| crystal | symmetry | system | functional | remark | result | measured |
|---|---|---|---|---|---|---|
| hexagonal SrLa₃As₃S | P-6m2 | - | GGA-PBEsol | - | electron band mass 0.91 mₑ | - |
| KSbCrO4 | R-3 | - | PBE+U | - | enthalpy of formation -1.98 eV atom⁻¹ | - |
| orthorhombic TiNbSiGe | Pmm2 | biaxially strained by -1% in the (001) plane | GGA-PBE | - | average volume per atom 16.0 A^3/atom | - |
| CuPt-ordered InGaAs2 | R3m | +4.5% biaxial strain in the (0001) plane | GGA-PBE | doubtful: the gap is so narrow that the bands may be crossed or inverted | calculated Eg^dir 0.170 eV | unstrained Ga0.5In0.5As (alloy, F-43m): band gap 0.75 eV |
| tetragonal MnCr₂O₄ | I4₁md | - | DFT-LDA | - | net magnetization 0.00 Bohr magnetons per atom | MnCr2O4 (Fd-3m): saturation moment per atom 0.1714 μB (net low-temperature moment based on neutron diffraction) |
| 1T-HfS₂ | P-3m1 | - | DFT-LDA | - | average volume per atom 20.7 A^3/atom | - |
| tetragonal In₃GaAs₂Bi₂ | P-4m2 | - | MACE-MPA-0+D3(BJ) (machine-learned potential) | - | elastic tensor component C44 23.39 GPa; VRH Poisson's ratio 0.359; longitudinal sound velocity vl (polycrystalline) 3.314 km/s; transverse sound velocity vt of the polycrystalline aggregate 1.554 km/s; θD^el 164.6 K | - |
| Ga6P2AsSb3 | Pmm2 | - | PBE+D4 | - | average volume per atom 24.8 A^3/atom | - |
| orthorhombic CoPt₂NiAl₄ | Amm2 | +4.5% biaxial (001) strain at constant perpendicular cell length | PET-OMat-S (machine-learned potential) | - | elastic strain energy 57.26 meV per atom; average of the two in-plane principal stresses (tension taken as positive) 13.63 GPa | - |
| monoclinic Hf₃C₂N | C2/m | biaxially strained by +2.25% in the (010) plane | GGA-PBEsol | - | average volume per atom 12.3 A^3/atom | - |
| monoclinic CoNiSi₂ | P2₁ | - | revPBE | doubtful: it includes the strain energy of another functional's geometry | enthalpy of formation -0.45 eV atom⁻¹ | - |
| tetragonal Sr₂NbZrO₆ | P4/mmm | at 5 GPa | AM05 | - | mean density of states in a window of roughly ±0.2 eV centred on EF 0.201 states/eV per atom | - |
| tetragonal InLiSe | P4/mmm | - | r²SCAN | doubtful: it includes the strain energy of another functional's geometry | enthalpy of formation -0.60 eV atom⁻¹ | - |
| HfZrTiN3 | P3m1 | -0.8% biaxial strain in the (0001) plane | r²SCAN | - | lattice parameter along the a axis 3.133 Å; c 15.48 Å; theoretical density 9.075 g/cm^3; average nearest-neighbor distance 2.206 Å; d_min(N–first shell) 2.147 Å; longest N–neighbour distance in the first coordination sphere 2.302 Å | - |
| ZrSSe | P63mc | - | PBE+D3(BJ) | doubtful | c 12.24 Å | - |
| orthorhombic ordered W₀.₂₅Mo₀.₇₅S₂ | Imm2 | - | GFN1-xTB (tight binding) | doubtful: it relaxed to a cell whose proportions differ from the given one's by over 8% | electron band mass 0.83 mₑ | - |